Computed values

[r²SCAN] Hf1 Mg2 Pd4 Sc1 Sr2 in C222: density = 6.333 g/cm³, mean distance to the nearest neighbour = 2.826 Å, lattice constant a = 6.204 Å, lattice constant b = 11.91 Å, lattice constant c = 6.197 Å, mean distance from the Pd site to its 5 nearest neighbours = 2.723 Å
[r2SCAN+rVV10] Ge2 S3 Te1 in P3m1: lowest optical phonon at the zone centre (negative if imaginary) = 22.25 cm⁻¹
[r²SCAN] Al2TaC3 in P-3m1, +1% biaxial strain in the (10-10) plane: density of states within about 0.2 eV of the Fermi level = 0.278 states/eV per atom, energy relative to the unstrained cell = 3.023 meV/atom, mean in-plane stress, positive in tension = 4.558 GPa
[LDA] CsCl-type NiMn, +4.5% strain along [001], no Poisson relaxation: net magnetic moment = 2.17 μB per atom
[r²SCAN] Ba10SrLa in I4/mmm: volume = 60.9 Å³ per atom
[LDA (VWN)] Rb4 Se1 Te1 in P4/mmm: theoretical smallest direct gap = 1.575 eV
[r²SCAN] Sn2HgO2Cl2 in C2/m (remark: doubtful: it includes the strain energy of another functional's geometry): formation energy = -1.05 eV per atom
[HSE06] F1 La1 O1 in P4/nmm, at the lattice parameters of PrOF: theoretical smallest direct gap = 3.769 eV
[PET-MAD-S 1.6 (machine-learned potential)] Al1 Cu2 In1 Se4 in I-4: highest zone-centre vibration of the computed cell = 337.5 cm⁻¹
[HSE06] Au1 Cr1 O2 in P63/mmc (remark: not the ground state): volume = 12.0 Å³ per atom
[PBEsol on HSE06 bands + spin-orbit coupling] AgSiAs in R3m: electron mobility at 300 K (along c) = 1695 cm²/(V s), hole mobility at 300 K (mean over directions) = 608.4 cm²/(V s), hole mobility at 300 K (in the basal plane) = 849.7 cm²/(V s), hole mobility at 300 K (along c) = 125.8 cm²/(V s)
[rev-vdW-DF2] In4AlN4Sb in R3m: density of states within about 0.2 eV of the Fermi level = 0.159 states/eV per atom
[WC] wurtzite MgTe, -0.75% (0001) biaxial strain: volume = 33.1 Å³ per atom [lab value: unstrained MgTe (P63mc): volume = 33.00 Å³/atom (diffraction)]
[r2SCAN+rVV10] SnBr2 in C2/m, at 6 GPa: lattice constant a = 11.99 Å, lattice constant b = 4.195 Å, lattice constant c = 9.453 Å, density = 5.838 g/cm³, mean distance to the nearest neighbour = 2.829 Å, shortest distance from Sn to its first shell of neighbours = 2.782 Å [lab value: SnBr2 (Pnma) at ambient pressure: density = 4.92 g/cm³]
[PBEsol] KRb3Pd2O4 in Cm: static dielectric constant = 10.1
[PBEsol+U] Bi1 O4 V1 in C2: volume = 15.0 Å³ per atom [lab value: Bi1 O4 V1 (Pbcn): volume = 13.46 Å³/atom (diffraction)]
[PBEsol] Ga1 In6 N8 Sc1 in P3m1: lowest optical phonon at the zone centre (negative if imaginary) = 37.56 cm⁻¹, mean lattice thermal conductivity at 300 K = 43.65 W/(m K), lattice thermal conductivity across the c axis at 300 K = 53.32 W/(m K), lattice thermal conductivity along the c axis at 300 K = 24.31 W/(m K), mean lattice thermal conductivity at 300 K with a single isotope of each element = 44.10 W/(m K)
[LDA] NbRu5Al4 in P4/mmm: density of states within about 0.2 eV of the Fermi level = 0.625 states/eV per atom
[r2SCAN+SOC] Al3 Ru1 in Cmcm: density of states within about 0.2 eV of the Fermi level = 0.337 states/eV per atom
[PBEsol] Ba3 Mn2 O5 in Immm (remark: not the ground state; without LO-TO splitting): highest zone-center phonon frequency = 525 cm⁻¹
[optPBE-vdW] HfTa2Nb3C6 in P4/mmm: volume = 11.6 Å³ per atom
[LDA] F6 N1 O2 P1 in C2/m: volume = 10.6 Å³ per atom
[TASK] Al1 Cl2 F4 Tl1 in C2/m: mean electron effective mass = 1.26 electron masses
[r²SCAN] Ca2 O5 Sc2 in P4/mmm (remark: doubtful): hole mass (harmonic mean over directions) = 1.160 m_e
[r²SCAN] MgSc2SeS2Te in P1: lowest optical phonon at the zone centre (negative if imaginary) = 59.15 cm⁻¹, mean electronic relative permittivity = 4.993, long-wavelength refractive index (mean over directions) = 2.235
[r2SCAN+D3(BJ)-ATM] Na2YLiI5Br in P1: theoretical band gap = 3.74 eV
[PBEsol] Al2 La2 Te1 in R-3m: volume = 27.8 Å³ per atom
[r²SCAN] Se4 Sn1 Zn2 in I-4, under an applied pressure of 6 GPa (remark: without LO-TO splitting): highest zone-center phonon frequency = 267 cm⁻¹
[PBEsol] S1 Se2 Sn4 Te1 in Pmm2: theoretical band gap = 0.00 eV
[PET-OMat-S+D3(BJ) (machine-learned potential)] Mg3 O8 Sn2 Zn1 in P-3m1 (remark: doubtful: the cell is unstable against strain in DFT): elastic constant C11 = 155.5 GPa, elastic constant C12 = 85.94 GPa, elastic constant C13 = 54.39 GPa, elastic constant C33 = 298.5 GPa, elastic constant C44 = -31.92 GPa
[GAM] SnSe2 in I-42d, -4.5% uniaxial strain along [110]: volume = 34.8 Å³ per atom [lab value: unstrained SnSe2 (P-3m1): volume = 25.73 Å³/atom (diffraction)]
[TASK] Li1 Mg1 Na1 S2 in P3m1 (remark: doubtful): hole mass (harmonic mean over directions) = 1.278 m_e